DFT results

1. Sn2Ti5Cu7Na14O28 in C2/m, No. 12: HSE06, on the structure from r²SCAN+U, of the electrons alone, at long wavelengths linear birefringence 0.408, index of refraction (n) 1.972
2. LiCaTa2O4F in P-6c2, temperature: 300: Boltzmann equation in r²SCAN r2SCAN average phonon linewidth-to-frequency ratio at room temperature 6.8 %
3. AsTe3 in R-3m: r²SCAN+rVV10 density ρ 6.69 g/cc, energy above the convex hull of competing phases 100 meV per atom, E_coh per atom 2.55 eV per atom, electronic DOS g(E_F) 0.52 per eV per atom
4. BeTaB in I41md, No. 109: r2SCAN meta-GGA ΔE_f -0.73 eV per atom
5. Lu3As2Se in Immm, No. 71: r²SCAN+rVV10 density ρ 9.35 g/cc, energy above the convex hull of competing phases -7 meV per atom, E_coh per atom 5.59 eV per atom, electronic DOS g(E_F) 0.23 per eV per atom
6. ZnBeSe2 in R3m, temperature: 300: DFT (PBEsol) PBEsol phonon thermal conductivity in the c direction at room temperature from the Boltzmann transport equation 19.16 W m⁻¹ K⁻¹
7. Th2YH6 in Immm, No. 71, spin-orbit: if heavy: the Boltzmann equation for a metal (on r²SCAN's electron-phonon coupling, with PBEsol's spin-orbit correction) resistivity due to phonon scattering at room temperature, calculated with the r2SCAN functional and any correction for spin-orbit interaction 10.45 μΩ·cm, electrical resistivity due to phonon scattering at room temperature in the direction of highest conductivity (r²SCAN plus any spin-orbit coupling correction) 9.88 μΩ·cm, ratio of worst-direction to best-direction resistivity in r2SCAN, after any SOC correction 1.17, electronic mean free path ℓ at room temperature from r²SCAN, with any spin–orbit coupling correction included 23.4 nm, r2SCAN Drude scattering time τ of electrons at room temperature, including any SOC correction 38.2 fs, electrical resistivity of a square nanowire 8 nm wide at room temperature (r2SCAN, with any SOC correction) 25.0 μΩ·cm
8. InLaPbTe3 in Imm2, No. 44: r²SCAN+rVV10 density ρ 6.63 g/cc, energy above the convex hull of competing phases 83 meV per atom, E_coh per atom 3.88 eV per atom
9. Ni3In2Se2 in R-3m: DFT (PBEsol) average volume per atom 16.6 A^3/atom
10. Ca2Sr2Li2Ge2Te4Se3 in R-3m, No. 166: r2SCAN meta-GGA electronic part of the relative permittivity (ε_el) 8.42
11. LiMgBS3 in Cc: HSEsol calculated direct band gap 3.74 eV, density ρ 2.02 g/cc, energy above the convex hull of competing phases 112 meV per atom
12. columbite-type SnO2: G₀W₀@r²SCAN calculated G0W0 band gap used for the scissor correction of the spectrum 3.60 eV, one-shot GW band gap 3.60 eV; vs experiment: SnO2 (Pbcn): band gap 3.74 eV (film, optical transmission)
13. In9Ca in P63mc, No. 186: DFT (PBEsol) net magnetic moment μ 0.00 μ_B/atom
14. Bi4BaCs3O12 in Im-3m, No. 229: r²SCAN+rVV10, from the Fermi surface average plasma frequency ω_p 2.74 eV
15. K3BaNb4O12 in Im-3m: r2SCAN meta-GGA degree of current spin polarization (negative when minority-spin dominated) 0.00 %, minimum plasma energy ħω_p over all directions 2.87 eV, plasma frequency maximized over polarization directions 2.87 eV, resistivity × mean free path (ρλ) 31.2 10⁻¹⁶ Ω m², resistivity × electron MFP, best axis 31.2 10⁻¹⁶ Ω m², ρλ along the worst axis 31.2 10⁻¹⁶ Ω m²
16. Mo4N2H(01-11) in P-3m1, No. 164: r2SCAN meta-GGA workfunction 4.32 eV
17. In4BaSe7 in Pc, No. 7: HSEsol ΔE_f -0.94 eV per atom
18. Mo2WSnO8 in Cm, No. 8, temperature: 300, carriers: electrons, doping: 19: AMSET in r²SCAN with spin-orbit coupling n-type carrier mobility at room temperature computed with AMSET 6 cm2/V·s, AMSET-predicted Seebeck coefficient α at room temperature for 10¹⁹ cm⁻³ electron doping -474 μV/K, AMSET power factor at room temperature and optimal electron doping 10.7 μW/(cm K²)
19. TiPbO3 in R3m, No. 160: r²SCANh (remark: without LO-TO splitting) top zone-centre optical mode 596 1/cm; vs experiment: TiPbO3 (tetragonal, P4mm): highest zone-centre phonon 794 cm⁻¹ (single crystal, A1(LO3) mode, Raman)
20. beta-SnS in Cmcm, No. 63: HSE06 with spin-orbit coupling valence-band-edge valley splitting calculated with HSE06 0.000 meV
21. LuBO3 in P63/m, No. 176: PBE0 average volume per atom 12.0 A^3/atom; vs experiment: LuBO3 (R-3c): volume 11.31 Å³/atom (diffraction)
22. Al2CuNaTe4 in Pc, No. 7: r²SCAN+rVV10 average volume per atom 30.3 A^3/atom
23. Ag3Ge5As6 in I-43m, No. 217: HSE06 hybrid DFT ΔE_f -0.04 eV per atom
24. Bi2HgO4 in C2/m: Meep, on r²SCAN+rVV10 with the gap of HSE06 efficiency η of a metalens zone (λ = 633 nm) 58 %
25. chalcopyrite BeSiN2(110): r2SCAN meta-GGA surface energy per unit area 2.72 J m⁻²
26. Ag8Ba3 in P-6m2, No. 187: r²SCAN+rVV10 net magnetic moment μ 0.00 μ_B/atom
27. Al2CuNi in Fm-3m, No. 225: phonons alone in r²SCAN, at 300 K electron mean free path λ at room temperature (r2SCAN) 22.2 nm
28. LiNbRhIn in F-43m: r²SCAN+rVV10 average volume per atom 15.6 A^3/atom
29. NiO2H in Pnma, No. 62: r²SCAN+U net magnetic moment μ 0.25 μ_B/atom
30. LaBS3 in Pna21, No. 33: r2SCAN meta-GGA bulk modulus B 55 GPa
31. Si3N4 in P2/m, No. 10: r2SCAN meta-GGA bulk modulus B 172 GPa; vs experiment: Si3N4 (phase not stated): bulk modulus 235 GPa (ceramic)
32. Nb3SiC in Cmcm, No. 63: r2SCAN meta-GGA bulk modulus B 231 GPa